Calculated properties

[PET-OMAD-S (machine-learned potential)] tetragonal Ca2PtSn [P4/mmm, #123] (remark: without LO-TO splitting): maximum zone-center phonon frequency (no LO-TO splitting) = 214 1/cm
[HSE06] orthorhombic Hf4LiCu [Cmmm, #65] (remark: without LO-TO splitting): maximum zone-center phonon frequency (no LO-TO splitting) = 434 1/cm
[PET-OMAD-S+D3(BJ) (machine-learned potential)] orthorhombic carbon subsulfide (C3S2) [Cmce, #64], at a pressure of 0.5 GPa (remark: doubtful: it relaxed to a cell whose proportions differ from the given one's by over 8%; without LO-TO splitting): maximum zone-center phonon frequency (no LO-TO splitting) = 2163 1/cm
[PET-OMAD-S (machine-learned potential)] orthorhombic WTa2Ru5 [Fmm2, #42] (remark: without LO-TO splitting): maximum zone-center phonon frequency (no LO-TO splitting) = 253 1/cm
[PBEsol] tetragonal YCuIn5 [P4/mmm, #123] (remark: without LO-TO splitting): maximum zone-center phonon frequency (no LO-TO splitting) = 174 1/cm
[r²SCAN] Y4PSb3 [Cmmm] (remark: without LO-TO splitting): maximum zone-center phonon frequency (no LO-TO splitting) = 226 1/cm
[r²SCAN] cubic ScCo2Zr [Fm-3m, #225] (remark: without LO-TO splitting): maximum zone-center phonon frequency (no LO-TO splitting) = 256 1/cm
[r²SCAN] Heusler Co2MnGa [Fm-3m, #225], uniaxial strain ε = -0.8% along [110] (remark: without LO-TO splitting): maximum zone-center phonon frequency (no LO-TO splitting) = 282 1/cm [experiment: Co2MnGa (Fm-3m): highest zone-centre phonon = 260 cm⁻¹ (film, room-temperature infrared reflectance and transmittance)]
[r²SCAN] MgCd3Te4 [Amm2] (remark: without LO-TO splitting): maximum zone-center phonon frequency (no LO-TO splitting) = 249 1/cm
[HSEsol] NiAlGe [F-43m] (remark: without LO-TO splitting): maximum zone-center phonon frequency (no LO-TO splitting) = 300 1/cm
[MACE-MPA-0 (machine-learned potential)] B20 nickel monosilicide [P213, #198], -1% (001) biaxial strain (remark: without LO-TO splitting): maximum zone-center phonon frequency (no LO-TO splitting) = 371 1/cm [experiment: NiSi (Pnma): highest zone-centre phonon = 398 cm⁻¹ (film, Raman scattering at room temperature)]
[r²SCAN] rhombohedral Ga2Al2NSb3 [R3m, #160] (remark: without LO-TO splitting): maximum zone-center phonon frequency (no LO-TO splitting) = 709 1/cm
[PBEsol] monoclinic La2SnSe4 [C2/m, #12], in the unit cell of Y2SnSe4 (remark: without LO-TO splitting): maximum zone-center phonon frequency (no LO-TO splitting) = 203 1/cm
[HSE06] tetragonal TaNb2Ga [P4/mmm, #123] (remark: without LO-TO splitting): maximum zone-center phonon frequency (no LO-TO splitting) = 231 1/cm
[WC] trigonal NaGeO6I [P312, #149] (remark: without LO-TO splitting): maximum zone-center phonon frequency (no LO-TO splitting) = 663 1/cm
[MEAM (force field)] L12 TiPd3 [Pm-3m], +3% uniaxial strain along [111] (remark: without LO-TO splitting): maximum zone-center phonon frequency (no LO-TO splitting) = 263 1/cm
[BEEF-vdW] tetragonal Zr2MoPd [P4/mmm, #123] (remark: without LO-TO splitting): maximum zone-center phonon frequency (no LO-TO splitting) = 221 1/cm
[r²SCAN] tetragonal potassium uranate (K2UO4) [I4/mmm, #139] (remark: without LO-TO splitting): maximum zone-center phonon frequency (no LO-TO splitting) = 689 1/cm
[r²SCAN] GeS2 [I-42d], at 4 GPa (remark: without LO-TO splitting): maximum zone-center phonon frequency (no LO-TO splitting) = 418 1/cm
[GFN1-xTB (tight binding)] hexagonal WPtMo2S8 [P-6m2, #187] (remark: doubtful: it relaxed to a cell whose proportions differ from the given one's by over 8%; without LO-TO splitting): maximum zone-center phonon frequency (no LO-TO splitting) = 440 1/cm
[PBEsol] orthorhombic ordered Hg0.75Zn0.25S0.5Te0.5 [Pmm2, #25], -1.2% (001) biaxial strain (remark: without LO-TO splitting): maximum zone-center phonon frequency (no LO-TO splitting) = 258 1/cm
[HSE06] cubic RuGe [Pm-3m, #221] (remark: without LO-TO splitting): maximum zone-center phonon frequency (no LO-TO splitting) = 165 1/cm
[SOGGA11] hexagonal CaAlBiO [P63mc, #186] (remark: without LO-TO splitting): maximum zone-center phonon frequency (no LO-TO splitting) = 763 1/cm
[r²SCAN] hexagonal BaAuSn [P63/mmc, #194] (remark: without LO-TO splitting): maximum zone-center phonon frequency (no LO-TO splitting) = 150 1/cm